Computed values

| Formula | Space group | Case | measured | Functional | Remark | Result |
|---|---|---|---|---|---|---|
| Mg2CdZn5O8 | R3m, rhombohedral | under biaxial strain of +1.5% in the (0001) plane | - | PBE | - | energy relative to the unstrained cell 3.076 meV/atom; mean in-plane stress, positive in tension 3.064 GPa |
| Al3AsSb2 | I-4m2, tetragonal | - | - | optB88-vdW | - | electron effective mass 0.12 electron masses |
| CoPtPdNi | Pm, monoclinic | - | - | EAM (force field) | without LO-TO splitting | highest zone-center phonon 259 cm⁻¹ |
| NaCuTe | P4/nmm, tetragonal | - | a = 4.38, c = 7.11 Å (diffraction) | PBEsol | - | density 5.379 g/cm³; mean distance to the nearest neighbour 2.827 Å; lattice constant a 4.324 Å; lattice constant c 7.070 Å; mean distance from the Te site to its 4 nearest neighbours 2.666 Å |
| Ru3NiGeSi3 | Pm, monoclinic | - | - | SevenNet-l3i5 (machine-learned potential) | without LO-TO splitting | highest zone-center phonon 402 cm⁻¹ |
| SnSiO4 | P2, monoclinic | under biaxial strain of +2% in the (001) plane | - | PBE | - | energy relative to the unstrained cell 1.376 meV/atom; mean in-plane stress, positive in tension 0.941 GPa |
| TeMoO6 | P4/mbm, tetragonal | at p = 10 GPa | - | GLLB-SC | - | calculated smallest direct gap 1.931 eV |
| Al5P3N2 | R3m | - | - | MACE-MPA-0 (machine-learned potential) | - | formation energy -0.69 eV per atom |
| PbMg3Se2Te2 | Pm, monoclinic | - | - | SevenNet-l3i5 (machine-learned potential) | - | volume 33.8 Å³ per atom |
| Y2CH2 | I-4m2 | - | - | LDA | - | calculated band gap 0.40 eV |
| Ni3CuAl4 | R-3m, rhombohedral | under biaxial strain of -1% in the (0001) plane | - | SevenNet-l3i5 (machine-learned potential) | - | energy relative to the unstrained cell 2.218 meV/atom; mean in-plane stress, positive in tension -2.951 GPa |
| Sc2InGaO6 | R3 | +1.5% uniaxial strain along [1-100] | - | PBEsol | without LO-TO splitting | highest zone-center phonon 629 cm⁻¹ |
| hexagonal diamond Si | - | +2.4% strain along [0001], no Poisson relaxation | - | PET-OMAD-S (machine-learned potential) | - | lowest optical phonon at the zone centre (negative if imaginary) 99.71 cm⁻¹ |
| 9R Li | R-3m | +2% uniaxial strain along [0001] | - | BLYP | - | lowest optical phonon at the zone centre (negative if imaginary) 103.7 cm⁻¹ |
| GeTi3O8 | P312, trigonal | - | - | GFN1-xTB (tight binding) | without LO-TO splitting | highest zone-center phonon 883 cm⁻¹ |
| B1 RbCl | - | under biaxial strain of +1.5% in the (001) plane | unstrained RbCl (Fm-3m): electronic permittivity = 2.19 | PBEsol | - | lowest optical phonon at the zone centre (negative if imaginary) 100.2 cm⁻¹; mean electronic relative permittivity 2.364 |
| ScBiFe2O6 | C2/m, monoclinic | - | - | PBE+U | - | magnetic moment 0.95 μB per atom |
| YInAl2O6 | R32, rhombohedral | - | - | AM05 | doubtful: it includes the strain energy of another functional's geometry | formation energy -2.70 eV per atom |
| TiMoGe | P-62m | - | - | PET-OMat-S (machine-learned potential) | - | shear modulus (Hill average) 63.35 GPa; Young's modulus (Hill average) 168.9 GPa; elastic constant C11 266.1 GPa; elastic constant C12 152.3 GPa; elastic constant C13 122.8 GPa; elastic constant C33 212.1 GPa |
| SrCaTi2O6 | P4/mmm, tetragonal | in the SrCaZr2O6 lattice | - | PBE | - | mean distance to the nearest neighbour 2.237 Å; mean distance from the Ti site to its 6 nearest neighbours 2.078 Å |
| MoTiN2 | P-6m2, hexagonal | - | - | r2SCAN | - | density of states within about 0.2 eV of the Fermi level 0.557 states/eV per atom; mean Fermi velocity 2.415 10⁵ m/s |
| FeCo9 | P-6m2, hexagonal | +4.5% strain along [1-100], no Poisson relaxation | - | PBE | - | mean distance to the nearest neighbour 2.478 Å; shortest distance from Co to its first shell of neighbours 2.469 Å; longest distance from Co to its first shell of neighbours 2.597 Å |
| Mo4SSe5Te2 | Pm, monoclinic | -1.5% uniaxial strain parallel to [010] | - | PBE+D3(BJ) | - | lattice constant a 5.751 Å; lattice constant b 3.261 Å; lattice constant c 12.90 Å; density 7.313 g/cm³; mean distance to the nearest neighbour 2.522 Å; shortest distance from Se to its first shell of neighbours 2.521 Å |
| MoCSi | I4mm, tetragonal | - | - | PBEsol | - | density of states within about 0.2 eV of the Fermi level 0.403 states/eV per atom; mean Fermi velocity 4.804 10⁵ m/s |